zinc-blende AlP (F-43m) | r²SCAN | Vickers hardness predicted by an empirical model: 7.854 GPa | polycrystalline longitudinal sound velocity: 8.261 km s⁻¹ | transverse wave speed c_T in a polycrystalline solid: 4.706 km s⁻¹ | Debye temperature (elastic): 569.1 K; vs lab value: microindentation hardness 5.5 GPa, Debye temperature 687 K (300 K)
zinc-blende GaSb (F-43m) | revPBE | Vickers hardness predicted by an empirical model: 4.214 GPa | polycrystalline longitudinal sound velocity: 3.924 km s⁻¹ | transverse wave speed c_T in a polycrystalline solid: 2.319 km s⁻¹ | Debye temperature (elastic): 244.4 K; vs lab value: Knoop hardness 450 kgf/mm² (25 g load, orientation-dependent), longitudinal speed of sound 4.26 km/s (298 K), transverse speed of sound 2.52 km/s, Debye temperature 265 K (bulk value)
zinc-blende GaAs | LDA | Vickers hardness predicted by an empirical model: 6.714 GPa | polycrystalline longitudinal sound velocity: 5.016 km s⁻¹ | transverse wave speed c_T in a polycrystalline solid: 2.875 km s⁻¹ | Debye temperature (elastic): 337.7 K; vs lab value: Knoop hardness 731 kgf/mm² (298 K), longitudinal speed of sound 5.2 km/s (293 K), transverse speed of sound 3.35 km/s (300 K), Debye temperature 345 K (zincblende, 0 K, from elastic constants)
zinc-blende AlAs | GFN1-xTB (tight binding) | Vickers hardness predicted by an empirical model: 4.141 GPa | polycrystalline longitudinal sound velocity: 5.147 km s⁻¹ | transverse wave speed c_T in a polycrystalline solid: 2.652 km s⁻¹ | Debye temperature (elastic): 317.0 K; vs lab value: Knoop hardness 5 GPa, longitudinal speed of sound 5.7 km/s (approximate, derived from GaAs/AlAs superlattice line frequencies with elastic model, along growth axis, Raman folded acoustic phonons), Debye temperature 417 K (cubic, 300 K)